Computed values

Calculations on PtRh4 (I4/m) with PBEsol yield a compression modulus of 295 GPa.

Calculations on V2GaC (P63/mmc) (-1% uniaxial strain along [1-100]) with PET-MAD-S 1.6 (machine-learned potential) yield a mean atomic volume of 11.7 Å3/atom.

With r2SCAN, we obtain for tetragonal Co2Ni4PdRu (P-4m2, tetragonal) a net magnetization of 1.13 Bohr magnetons per atom.

Calculations on cubic AgF6Hf (Fm-3m, cubic) with rSCAN (remark: doubtful: it includes the strain energy of another functional's geometry) yield a formation energy from the elements of -3.01 eV per atom.

With PBEsol, we obtain for rhombohedral O12Pb2W2Y2Zn (R-3, rhombohedral) (-0.5% (0001) biaxial strain) a harmonic mean of the directional hole effective masses of 0.960 m_e, an E_strained − E_unstrained of 0.665 meV/atom and an average in-plane normal stress (+ tensile, − compressive) of -1.472 GPa.

Calculations on cubic Cs2F6GaK (Fm-3m, cubic) (+1% strain applied along the [001] axis) with r2SCAN yield an E_strained − E_unstrained of 0.005 meV/atom and a uniaxial stress (tension positive) of 0.631 GPa.

With PET-OMat-S (machine-learned potential), we obtain for orthorhombic Cr3Ru (Cmcm, orthorhombic) a formation energy from the elements of 0.11 eV per atom.

With r2SCAN, we obtain for monoclinic Co2FeMnPd6 (P2_1/m, monoclinic) a N(E) within ~0.4 eV of EF of 0.617 states/eV per atom, an electron spin polarization in an energy window around EF of -56.71 % and a maximum local spin moment of 4.191 μ_B.

With r2SCAN, we obtain for tetragonal Al4PtSn (P4/mmm, tetragonal) a formation energy from the elements of -0.42 eV per atom.

With rMGGAC, we obtain for C2H6Zn (P21/c) (at 3 GPa) (remark: doubtful) a harmonic mean of the directional hole effective masses of 1.774 m_e.

Calculations on V3NbAl2N2 (P3m1) (+3% biaxial strain in the (11-20) plane) with r2SCAN yield a N(E) within ~0.2 eV of EF of 0.616 states/eV per atom and an average in-plane normal stress (+ tensile, − compressive) of 11.02 GPa.

Calculations on C4H15B11Br6Sn (P-1) with HSE06+D3 yield a mean atomic volume of 13.8 Å3/atom.

With PBEsol, we obtain for Bi2Ta2O7 (Fd-3m) a mean atomic volume of 13.7 Å3/atom.

With MS-B86bl, we obtain for DyPtPb (F-43m) (remark: not the ground state) a mean atomic volume of 25.2 Å3/atom.

With PBEsol, we obtain for orthorhombic Cr3Fe (Cmcm, orthorhombic) a density ρ of 8.033 g/cm3, an average nearest-neighbour interatomic distance of 2.392 Å, a cell parameter a of 5.604 Å, a b lattice parameter of 7.917 Å, a lattice constant c of 3.948 Å and an average Fe-site bond length (14 nearest neighbors) of 2.579 Å.

Calculations on monoclinic C22F14 (C2/m, monoclinic) (at p = 4 GPa) with rVV10 yield a mean atomic volume of 10.5 Å3/atom. Measurements on C22F14 (C2/m) at ambient pressure find a volume of 12.50 Å³/atom (diffraction).

Calculations on monoclinic AlGaInSb3 (Cm, monoclinic) (+3% uniaxial deformation along [001], cell otherwise fixed) with r2SCAN (remark: without LO-TO splitting) yield a highest-frequency Γ mode without LO–TO splitting of 300 cm⁻¹.

Calculations on Sc4WMn5 (P4/mmm) with optPBE-vdW (remark: doubtful: it includes the strain energy of another functional's geometry) yield a formation energy from the elements of 0.04 eV per atom.

Calculations on trigonal Al3Ni2Ru (P-3m1, trigonal) (+1.5% (11-20) biaxial strain) with r2SCAN yield a mean atomic volume of 12.5 Å3/atom.

With r2SCAN, we obtain for tetragonal Cu3MnTi4 (P4/mmm, tetragonal) a N(E) within ~0.2 eV of EF of 0.700 states/eV per atom, an electron spin polarization in an energy window around EF of 2.92 % and a maximum local spin moment of 0.821 μ_B.

Calculations on LaIr2SnSi (I4mm) with HSE06 yield a formation energy from the elements of -0.96 eV per atom.

With PBEsol, we obtain for orthorhombic C2CrLa (Amm2, orthorhombic) (at p = 8 GPa) (remark: doubtful: the average over energy may be far from the value at the Fermi level itself, and can even change the other way) a N(E) within ~0.2 eV of EF of 0.402 states/eV per atom.

Calculations on trigonal AlB2P4Sb (P3m1, trigonal) (using the GaAlB2P4 cell parameters) with r²SCAN+D3(BJ) yield a computed Eg of 0.00 eV.

With PBEsol, we obtain for hexagonal Ag3Ni2Y3 (P-62m, hexagonal) (+1% (0001) biaxial strain) (remark: doubtful: the average over energy may be far from the value at the Fermi level itself, and can even change the other way) a N(E) within ~0.2 eV of EF of 0.721 states/eV per atom.